DFT results

Cu2NbAs2 in P-3m1 | SG4 | volume per atom 15.9 Å³/atom
tetragonal Cr4La2SiGe3C2 in #107 | LDA+SOC | DOS near E_F (about ±0.4 eV) 0.828 states/eV per atom | largest local magnetic moment (spin contribution) 0.894 Bohr magnetons | magnitude of the largest atomic orbital magnetic moment 0.001 Bohr magnetons
hexagonal CuSn in #191 | DFT-PBEsol | K_0 86 GPa
tetragonal SrBaCl4 in #129, 2 + 2 superlattice | DFT-PBEsol (remark: doubtful) | hole effective mass (harmonic mean over directions) 1.096 mₑ
rhombohedral Cd3HgS3Te in #160, on the lattice of HgZn3S3Te | DFT-r2SCAN | calculated band gap E_g 0.00 eV
trigonal Al3AgLi2Te6 in #157 | DFT-HSE06 | volume per atom 26.6 Å³/atom
AgTlS in P3m1, on the lattice of KTlS | QSGW | calculated band gap E_g 1.50 eV
orthorhombic HfSH2 in #31 | DFT-PBEsol | E_f -0.96 eV per atom
orthorhombic gallium(III) selenide (Ga2Se3) in #44, on the lattice of Ga2S3 | PBE0 | calculated band gap E_g 2.51 eV [experiment: unstrained Ga2Se3 (β, Cc): band gap = 1.96 eV (300 K, indirect, electroabsorption)]
tetragonal HfAsN in #129 | TM | E_f -1.16 eV per atom
WNi4 in I4/m, -2.4% uniaxial strain along [110] | DFT-HSE06 | volume per atom 11.2 Å³/atom [experiment: unstrained WNi4 (I4/m): volume = 11.67 Å³/atom (diffraction)]
Sc2SiGe in Amm2, +3.38% shear strain between [010] and [001] | DFT-PBEsol | minimum optical phonon frequency ω_min at the Γ point (imaginary modes negative) 148.8 1/cm
BaCaZnSe3 in Cmcm | DFT (LDA) | hole effective mass (harmonic mean over directions) 0.407 mₑ
rhombohedral Al7P6Sb in #160 | DFT-PBEsol (remark: without LO-TO splitting) | highest-frequency Γ mode without LO–TO splitting 455 1/cm
tetragonal AgMgLa in #139 | DFT-PBEsol | C33 54.09 GPa | C44 8.50 GPa | intraband plasma frequency ω_p (isotropic average) 3.506 eV | free-carrier plasma energy in the ab plane 3.645 eV | bare c-axis plasma frequency ω_p,c 3.211 eV | directionally averaged resistivity–mean free path product 16.38 10⁻¹⁶ Ω m²
Hf2ZrRh in P4/mmm, +1.6% uniaxial strain along [110], other dimensions held | optB88-vdW | calculated band gap E_g 0.00 eV